[PBEsol] L12 Fe3Pt, (110) in-plane biaxial strain of -2.4% (remark: without LO-TO splitting): highest optical phonon frequency at Γ = 311 cm^-1
[HSE06] SrZn2P2 [P-3m1, No. 164]: calculated lowest direct bandgap = 1.812 eV; vs observed: smallest direct gap 1.89 eV (powder, diffuse reflectance)
[PBEsol] Sc2ZrGaO [P4/mmm, No. 123]: electronic density of states near the Fermi level (within about 0.2 eV) = 0.687 states/eV per atom, G_VRH = 60.68 GPa, E_Hill = 156.9 GPa, C11 = 226.2 GPa, C12 = 86.89 GPa, C13 = 71.65 GPa
[LDA] Sn3Si [Pmma, No. 51] (remark: without LO-TO splitting): highest optical phonon frequency at Γ = 335 cm^-1
[MACE-MPA-0 (machine-learned potential)] Pt3Se2S6 [P1]: formation energy = -0.17 eV/atom
[PET-OMAD-S+D3(BJ) (machine-learned potential)] CdZn3S3Te [P3m1]: bulk modulus B = 66 GPa
[r2SCAN] Y3O [P6322, No. 182], keeping the Sc3O lattice (remark: doubtful): bulk resistivity at room temperature = 89.1 micro-ohm cm
[PBEsol+SOC] Hf2Zr3TiN6 [P-62m, No. 189]: electronic density of states near the Fermi level (within about 0.4 eV) = 0.308 states/eV per atom
[r2SCAN] CaCo2Si2 [I4/mmm, No. 139] (remark: without LO-TO splitting): highest optical phonon frequency at Γ = 403 cm^-1
[PBEsol] Li2CaOTe [P4/mmm]: volume per atom = 17.0 Å³ per atom
[HSE06] TaNbTi [Imma, No. 74], keeping the TaNbMn lattice (remark: doubtful: it relaxed to a cell whose proportions differ from the given one's by over 8%): lowest Γ-point phonon frequency excluding acoustic modes (imaginary reported as negative) = -101.9 cm^-1
[WC] AgMnInTe3 [P1, No. 1], (100) biaxial strain, ε_∥ = +3%, ε_⊥ = 0: net magnetic moment μ = 0.00 μB per atom
[r2SCAN+rVV10] L12 Ni3Ge, uniaxially strained by +0.8% along [111]: calculated E_gap = 0.00 eV
[SevenNet-l3i5 (machine-learned potential)] Sc2Mn2CoNi3 [Fmmm, No. 69] (remark: doubtful: it relaxed to a cell whose proportions differ from the given one's by over 8%): lowest Γ-point phonon frequency excluding acoustic modes (imaginary reported as negative) = -89.38 cm^-1
[HISS] Ag2TaAsO6 [P-1, No. 2], keeping the Ag2VAsO6 lattice: calculated lowest direct bandgap = 4.177 eV
[PBEsol+D3(BJ)] In4Al2NSbAs4 [Pm, No. 6] (remark: doubtful: it includes the strain energy of another functional's geometry): formation energy = -0.05 eV/atom